{"compound": "SnSi2Ge3", "space_group": "P3m1, trigonal", "system": "neutral Sn-on-Si antisite defect (Sn_Si) (site 2 of 2), 24-atom cell, from the pure elements", "method": "DFT (PBE)", "remark": "doubtful: it includes the strain energy of another functional's geometry", "ΔEf [eV]": 0.4}
{"compound": "C14 HfAl2", "space_group": "P63/mmc", "system": "Zr substituting for Hf, 1 in 12", "method": "DFT (PBEsol)", "near-Fermi-level density of states (DOS, window half-width ≈ 0.4 eV) [states/eV per atom]": 0.358}
{"compound": "NbSeSBr2", "space_group": "C2/m, monoclinic", "method": "HSE06@PBE", "calculated direct gap Eg,dir [eV]": 1.799}
{"compound": "L10 PtFe", "space_group": "P4/mmm, tetragonal", "method": "DFT (PBEsol)", "near-Fermi-level density of states (DOS, window half-width ≈ 0.2 eV) [states/eV per atom]": 0.642, "⟨vF⟩ [10⁵ m/s]": 5.167, "electron spin polarization in an energy window around EF [%]": -35.53, "largest single-site spin moment (m_max) [μ_B]": 2.838, "experiment": "ordered moment 2.8 μB (for Fe, by neutron diffraction, on a bulk sample)"}
{"compound": "GeBi2Te4", "space_group": "R-3m, rhombohedral", "method": "rVV10", "calculated band gap [eV]": 0.5, "experiment": "band gap 0.18 eV"}
{"compound": "face-centered cubic Ru", "system": "neutral Ru vacancy (V_Ru), 27-atom cell, from the pure elements", "method": "GFN1-xTB (tight binding)", "ΔEf [eV]": 0.7}
{"compound": "RuIr", "space_group": "P-6m2, hexagonal", "system": "(11-20) facet, 6.8 Å film", "method": "DFT (PBEsol)", "near-Fermi-level density of states (DOS, window half-width ≈ 0.2 eV) [states/eV per atom]": 1.409}
{"compound": "Sn2AsPCl2", "space_group": "Pm, monoclinic", "system": "2D form, 2 layers", "method": "r2SCAN+D3(BJ)", "remark": "doubtful", "IP [eV]": 4.8}
{"compound": "TlI", "space_group": "I4/mmm, tetragonal", "system": "neutral I vacancy (V_I), under +1% of biaxial strain in the (001) plane, 32-atom cell, I-rich", "method": "DFT (PBE)", "remark": "doubtful", "ΔEf [eV]": 2.7}
{"compound": "ordered Sn0.5Ge0.5O2", "space_group": "P-421m, tetragonal", "system": "(001) facet, 18.3 Å film", "method": "PBE0@PBE", "calculated band gap [eV]": 2.5}
{"compound": "Hf4TiSnS12", "space_group": "P-1, triclinic", "system": "2D form, 2 layers", "method": "r2SCAN+D3(BJ)", "cleavage energy Ecl [J/m^2]": 0.3}
{"compound": "3C-GaP", "system": "neutral Ga vacancy (V_Ga), 32-atom cell", "method": "r2SCAN+D3(BJ)", "remark": "doubtful: the moment doesn't fit the electron count, so bands are partly filled on this k-mesh", "total spin magnetic moment of the cell [μ_B]": 1.889, "largest single-site spin moment (m_max) [μ_B]": 0.158}
{"compound": "CsMn2P2", "space_group": "I4/mmm", "system": "(101) surface, 3.7 Å film", "method": "SevenNet-0 (machine-learned potential)", "surface energy per unit area [J/m^2]": 0.8}
{"compound": "ordered Mg0.8Cd0.2O", "space_group": "Immm, orthorhombic", "method": "DFT (PBEsol)", "enthalpy of formation [eV/atom]": -2.4}
{"compound": "ordered Nb0.5Ta0.5SSe", "space_group": "P3m1, trigonal", "method": "PBE+D3(BJ)", "a [Å]": 3.365, "cell parameter along the c axis [Å]": 12.27}
{"compound": "ordered FeZn0.5Hg0.5Sb2", "space_group": "P-3m1, trigonal", "system": "neutral Zn-on-Sb antisite defect (Zn_Sb) (site 3 of 4), 48-atom cell", "method": "DFT (PBEsol)", "near-Fermi-level density of states (DOS, window half-width ≈ 0.4 eV) [states/eV per atom]": 0.808, "electron spin polarization in an energy window around EF [%]": -45.13, "total spin magnetic moment of the cell [μ_B]": 14.2, "largest single-site spin moment (m_max) [μ_B]": 1.298}
{"compound": "ordered Na0.5Li0.5SbSe2", "space_group": "Cm, monoclinic", "system": "(010) facet, 5.7 Å film", "method": "HSE06@PBE", "electron affinity (EA) [eV]": 4.1}
{"compound": "BaCuTeF", "space_group": "P4/nmm, tetragonal", "system": "(100) facet, 6.5 Å film", "method": "DFT-LDA", "electron affinity (EA) [eV]": 2.4}
{"compound": "ordered Hf0.5Ti0.5N", "space_group": "P-3m1, trigonal", "method": "RPBE", "near-Fermi-level density of states (DOS, window half-width ≈ 0.2 eV) [states/eV per atom]": 0.394, "⟨vF⟩ [10⁵ m/s]": 4.465}
{"compound": "AlRu", "system": "(110)-oriented film, about 8 Å thick", "method": "DFT-LDA", "calculated band gap [eV]": 0.0}
{"compound": "Mn3P2", "space_group": "C2/m, monoclinic", "system": "neutral Mn vacancy (V_Mn) (11-fold site), 30-atom cell", "method": "DFT (PBE)", "mean outward displacement of first-shell atoms from the defect site [Å]": -0.012, "largest displacement magnitude among host-lattice atoms [Å]": 0.213}
{"compound": "ZnCd3Se4", "space_group": "I-42m", "system": "sheet, 5 layers", "method": "HSE06@PBE", "calculated direct gap Eg,dir [eV]": 1.658}
{"compound": "Fe2Ni3", "space_group": "R-3m, rhombohedral", "method": "DFT (PBE)", "near-Fermi-level density of states (DOS, window half-width ≈ 0.4 eV) [states/eV per atom]": 1.225, "electron spin polarization in an energy window around EF [%]": -49.32, "largest single-site spin moment (m_max) [μ_B]": 2.551}
{"compound": "Hf3SnS8", "space_group": "P-3m1", "system": "neutral Hf vacancy (site 2 of 2), 36-atom cell, from the pure elements", "method": "PBE+D3(BJ)", "ΔEf [eV]": 9.4}
{"compound": "zinc-blende TiC", "space_group": "F-43m, cubic", "system": "(110) facet, 8.3 Å film", "method": "DFT (PBE)", "IP [eV]": 3.4}
{"compound": "monoclinic Ga2S3", "system": "(010) facet, 13.1 Å film", "method": "DFT (PBEsol)", "electron affinity (EA) [eV]": 4.3}
{"compound": "HfTi2NbN4", "space_group": "C2/m, monoclinic", "system": "(010) facet, 7.6 Å film", "method": "DFT (PBEsol)", "near-Fermi-level density of states (DOS, window half-width ≈ 0.2 eV) [states/eV per atom]": 0.583}
{"compound": "FeCoSi4", "space_group": "R-3m, rhombohedral", "system": "Ga atom occupying a Fe lattice site (Ga_Fe), 1 in 4", "method": "DFT (PBEsol)", "remark": "doubtful: it includes the strain energy of another functional's geometry", "substitution energy [eV]": 1.5}
{"compound": "InAl3O6", "space_group": "R3", "system": "neutral In-on-Al antisite (site 1 of 3), 40-atom cell, from the pure elements", "method": "DFT (PBEsol)", "remark": "doubtful", "ΔEf [eV]": 4.9}
{"compound": "Cd4As2S", "space_group": "P3m1, trigonal", "system": "(11-20) facet, 8.9 Å film", "method": "DFT (r2SCAN)", "electron affinity (EA) [eV]": 4.1}
{"compound": "Y2In2AlN5", "space_group": "Imm2", "method": "SevenNet-l3i5 (machine-learned potential)", "enthalpy of formation [eV/atom]": -0.7}
{"compound": "IrPdGe", "space_group": "P4/nmm, tetragonal", "method": "DFT (PBEsol)", "near-Fermi-level density of states (DOS, window half-width ≈ 0.4 eV) [states/eV per atom]": 0.720}